DFT-r2SCAN run on gamma AlTi (remark: doubtful: it includes the strain energy of another functional's geometry) finished: ΔEf = -0.45 eV/atom [measured: formation enthalpy = -72.7 kJ/mol]
MACE-MPA-0 (machine-learned potential) run on HfMoTiC [P6₃mc] finished: ΔEf = -0.26 eV/atom
DFT-PBEsol run on Cu3Au-type SnPt₃ finished: ΔEf = -0.40 eV/atom [measured: formation enthalpy = -200.8 kJ/mol (298 K, direct calorimetry)]
r²SCAN+rVV10 run on AlYScN₃ [P3m1] (remark: doubtful: it includes the strain energy of another functional's geometry) finished: ΔEf = -1.80 eV/atom
DFT-PBEsol run on ScInAl2N4 [R3m] finished: ΔEf = -1.06 eV/atom
DFT-PBEsol run on ordered Na₀.₂₅Li₁.₇₅Se [P4̄3m] finished: ΔEf = -1.21 eV/atom
SevenNet-0 (machine-learned potential) run on MoNbTa [I4mm] finished: ΔEf = -0.21 eV/atom
PW91 run on NaCl-type HfC finished: ΔEf = -1.03 eV/atom [measured: formation enthalpy = -230.3 kJ/mol (B1, 298 K)]
MACE-MPA-0+D3(BJ) (machine-learned potential) run on anatase TiO₂ [I4₁/amd] finished: ΔEf = -3.22 eV/atom [measured: formation enthalpy = -941.4 kJ/mol (anatase, 298 K)]
PET-OMAD-S+D3(BJ) (machine-learned potential) run on InSc₂YN₄ [Cmmm] finished: ΔEf = -1.54 eV/atom
DFT-r2SCAN run on SnAuLu [P6₃mc] finished: ΔEf = -0.81 eV/atom
DFT-PBEsol run on Cd₃ZnLi₄As₄ [P4̄3m] finished: ΔEf = -0.47 eV/atom
PET-OMat-S (machine-learned potential) run on B2 ZnCu finished: ΔEf = -0.09 eV/atom [measured: formation enthalpy = -23 kJ/mol]
DFT-PBEsol run on TiTaC2 [R-3m] finished: ΔEf = -0.86 eV/atom
DFT (LDA) run on LiMgPdSn [F-43m] finished: ΔEf = -0.64 eV/atom
DFT (LDA) run on scheelite-type MoSrO₄ [I4₁/a] finished: ΔEf = -2.92 eV/atom [measured: formation enthalpy = -371.3 kcal/mol (298 K)]